First-principles data

[mBEEF] CdF6Tl2Zn [#123], under 3 GPa: atomic volume = 16 Å³/atom
[PET-OMat-S (machine-learned potential)] silicon dioxide (SiO2) [#180]: atomic volume = 14 Å³/atom; vs experiment: volume 13.23 Å³/atom (diffraction)